At the GGA-PBEsol level, B2 NiMn in Pm-3m shows a lattice parameter a of 2.870 angstrom, a density of 7.981 g/cm^3 and an average nearest-neighbor distance ⟨d<sub>NN</sub>⟩ of 2.486 angstrom. As measured, it has a = 2.97 Å (β, cubic, powder, precipitate isolated from aged Fe-Ni-Mn martensite, X-ray diffraction).
At the GGA-PBEsol level, ε-Ag3Sn in Pmmn (-1.2% biaxial strain in the (001) plane) shows a lattice parameter a of 4.711 angstrom, a b lattice parameter of 5.849 angstrom, a lattice constant c of 5.226 angstrom, a density of 10.20 g/cm^3, an average nearest-neighbor distance ⟨d<sub>NN</sub>⟩ of 2.903 angstrom and a shortest Sn–X distance (X in the first shell) of 2.916 angstrom. As measured, Ag3Sn (Pmmn) has a = 4.78, b = 5.968, c = 5.184 Å (diffraction, on the paper's own axes). As measured, unstrained Ag3Sn (Pmmn) has a density of 9.83 g/cm³ (aged filings).
At the GGA-PBE level, wurtzite InN shows a lattice parameter a of 3.573 angstrom, a lattice constant c of 5.777 angstrom, a density of 6.699 g/cm^3, an average nearest-neighbor distance ⟨d<sub>NN</sub>⟩ of 2.179 angstrom, a shortest N–X distance (X in the first shell) of 2.179 angstrom and a distance from N to its farthest first-shell neighbor of 2.187 angstrom. As measured, it has a = 3.544 Å and a density of 6.81 g/cm³ (298 K).
At the GGA-PBE level, Zr3Mn2Si3 in Amm2 shows a lattice parameter a of 5.584 angstrom, a b lattice parameter of 12.97 angstrom and a lattice constant c of 7.747 angstrom.
At the GGA-PBEsol level, AgZn in P4/mmm (relaxed from P4/mmm) shows a lattice parameter a of 3.075 angstrom, a lattice constant c of 3.209 angstrom, a density of 9.483 g/cm^3, an average nearest-neighbor distance ⟨d<sub>NN</sub>⟩ of 2.702 angstrom and a shortest Ag–X distance (X any atom) of 2.702 angstrom.
According to LDA, KLaO<sub>6</sub>Ti<sub>2</sub> in P4/mmm (P4/mmm-type order, 33% pairs of dissimilar atoms) has a lattice parameter a of 3.849 angstrom, a lattice constant c of 7.743 angstrom, a density of 5.353 g/cm^3 and an average nearest-neighbor distance ⟨d<sub>NN</sub>⟩ of 2.072 angstrom.
According to GGA-PBE, Al<sub>16</sub>Co<sub>6</sub>NiSc<sub>6</sub> in Fm-3m has a lattice parameter a of 12.07 angstrom.
According to GGA-PBEsol, AgIn in R-3m (biaxially strained by +2% in the (0001) plane) has a lattice parameter a of 3.232 angstrom, a lattice constant c of 13.61 angstrom, a density of 9.013 g/cm^3, an average nearest-neighbor distance ⟨d<sub>NN</sub>⟩ of 2.937 angstrom, a shortest In–X distance (X in the first shell) of 2.937 angstrom and a distance from In to its farthest first-shell neighbor of 3.232 angstrom.
At the GGA-PBE level, NbO<sub>8</sub>TaY<sub>2</sub> in P2 (-1.5% [010] uniaxial strain) shows a lattice parameter a of 5.159 angstrom, a b lattice parameter of 5.426 angstrom, a lattice constant c of 5.358 angstrom, a density of 6.459 g/cm^3, an average nearest-neighbor distance ⟨d<sub>NN</sub>⟩ of 1.986 angstrom and a shortest Nb–X distance (X in the first shell) of 1.861 angstrom.
According to GGA-PBEsol, Cl<sub>3</sub>CsSr in Cmcm (biaxially strained by -0.75% in the (100) plane) has a lattice parameter a of 4.323 angstrom, a b lattice parameter of 14.15 angstrom, a lattice constant c of 10.69 angstrom, a density of 3.318 g/cm^3, an average nearest-neighbor distance ⟨d<sub>NN</sub>⟩ of 2.961 angstrom and a shortest Cl–X distance (X in the first shell) of 2.819 angstrom.
At the LDA level, tetragonal MgO<sub>6</sub>Sr<sub>2</sub>W (+0.5% [001] uniaxial strain) shows a lattice parameter a of 5.489 angstrom, a lattice constant c of 7.942 angstrom, a density of 6.654 g/cm^3, an average nearest-neighbor distance ⟨d<sub>NN</sub>⟩ of 2.055 angstrom, a shortest O–X distance (X in the first shell) of 1.912 angstrom and a distance from O to its farthest first-shell neighbor of 2.048 angstrom. Measurements on unstrained MgO6Sr2W (I4/m) find a = 5.588, c = 7.945 Å (295 K, powder diffraction).
At the r²SCAN level, W2Mo2Ge3Si5 in Pm shows a lattice parameter a of 4.591 angstrom, a b lattice parameter of 4.599 angstrom, a lattice constant c of 7.968 angstrom, a density of 9.058 g/cm^3, an average nearest-neighbor distance ⟨d<sub>NN</sub>⟩ of 2.593 angstrom and a conventional-cell β of 90.13 °.
At the r²SCAN level, Mo<sub>3</sub>Si<sub>8</sub>W in Immm (biaxially strained by +1.5% in the (010) plane) shows a lattice parameter a of 4.603 angstrom, a b lattice parameter of 7.778 angstrom, a lattice constant c of 9.206 angstrom, a density of 7.017 g/cm^3, an average nearest-neighbor distance ⟨d<sub>NN</sub>⟩ of 2.575 angstrom and a shortest Si–X distance (X in the first shell) of 2.556 angstrom.
According to GGA-PBEsol, BiO<sub>4</sub>V in Cmmm has a lattice parameter a of 6.980 angstrom, a b lattice parameter of 7.037 angstrom, a lattice constant c of 3.097 angstrom, a density of 7.071 g/cm^3 and an average nearest-neighbor distance ⟨d<sub>NN</sub>⟩ of 1.942 angstrom. When BiO4V (pucherite, Pbcn) is measured, the density is 6.57 g/cm³ (calculated from X-ray cell).
At the GGA-PBE level, LaCuAl3 in I4mm shows a lattice parameter a of 4.292 angstrom, a lattice constant c of 10.75 angstrom, a density of 4.753 g/cm^3 and an average nearest-neighbor distance ⟨d<sub>NN</sub>⟩ of 2.612 angstrom.
According to r2SCAN+D3(BJ), ZrPtSe4 in P2/m (at 1.5 GPa) has a lattice parameter a of 5.907 angstrom, a b lattice parameter of 3.743 angstrom, a lattice constant c of 6.097 angstrom, a density of 7.424 g/cm^3, an average nearest-neighbor distance ⟨d<sub>NN</sub>⟩ of 2.567 angstrom and a shortest Se–X distance (X in the first shell) of 2.535 angstrom.
At the GGA-PBEsol level, O<sub>8</sub>Ti<sub>3</sub>Zr in Cm (+2% [100] uniaxial strain) shows a lattice parameter a of 10.78 angstrom, a b lattice parameter of 3.816 angstrom, a lattice constant c of 7.615 angstrom, a density of 4.134 g/cm^3, an average nearest-neighbor distance ⟨d<sub>NN</sub>⟩ of 1.933 angstrom and a shortest O–X distance (X in the first shell) of 1.891 angstrom.
According to GGA-PBE, K<sub>2</sub>La<sub>2</sub>OSb<sub>2</sub> in Imm2 has a lattice parameter a of 4.943 angstrom, a b lattice parameter of 4.970 angstrom, a lattice constant c of 17.66 angstrom, a density of 4.711 g/cm^3 and an average nearest-neighbor distance ⟨d<sub>NN</sub>⟩ of 2.817 angstrom.
At the GGA-PBE level, CoSiW in Amm2 shows a lattice parameter a of 7.562 angstrom, a b lattice parameter of 4.844 angstrom, a lattice constant c of 8.098 angstrom, a density of 12.13 g/cm^3, an average nearest-neighbor distance ⟨d<sub>NN</sub>⟩ of 2.422 angstrom and a shortest Co–X distance (X in the first shell) of 2.257 angstrom.
At the GGA-PBEsol level, Al<sub>2</sub>AsP in R3m (biaxially strained by -1% in the (0001) plane) shows a lattice parameter a of 3.902 angstrom, a lattice constant c of 19.42 angstrom, a density of 3.109 g/cm^3, an average nearest-neighbor distance ⟨d<sub>NN</sub>⟩ of 2.385 angstrom, a shortest As–X distance (X in the first shell) of 2.420 angstrom and a distance from As to its farthest first-shell neighbor of 2.454 angstrom.
According to GGA-PBEsol, ilmenite CdO<sub>3</sub>Sn has a lattice parameter a of 5.493 angstrom, a lattice constant c of 14.99 angstrom, a density of 7.098 g/cm^3 and an average nearest-neighbor distance ⟨d<sub>NN</sub>⟩ of 2.095 angstrom. When it is measured, a = 5.453, c = 14.96 Å (ilmenite, 298 K). When CdO3Sn (perovskite type, Pnma) is measured, the density is 7.615 g/cm³ (X-ray cell volume).
According to PBE+U, Cs<sub>3</sub>CuMnO<sub>4</sub> in Cmcm has a lattice parameter a of 6.607 angstrom, a b lattice parameter of 10.55 angstrom and a lattice constant c of 11.38 angstrom.
At the GGA-PBE level, LiNaO<sub>6</sub>Ta<sub>2</sub> in R3 shows a lattice parameter a of 5.398 angstrom, a lattice constant c of 13.89 angstrom, a density of 6.931 g/cm^3, an average nearest-neighbor distance ⟨d<sub>NN</sub>⟩ of 2.001 angstrom, a shortest Li–X distance (X in the first shell) of 2.234 angstrom and a distance from Li to its farthest first-shell neighbor of 2.260 angstrom.
At the GGA-PBEsol level, GaO<sub>6</sub>Pb<sub>2</sub>Sb in P4/mmm shows a lattice parameter a of 3.955 angstrom, a lattice constant c of 8.008 angstrom, a density of 9.303 g/cm^3, an average nearest-neighbor distance ⟨d<sub>NN</sub>⟩ of 2.109 angstrom, a shortest Ga–X distance (X in the first shell) of 1.978 angstrom and a distance from Ga to its farthest first-shell neighbor of 2.036 angstrom.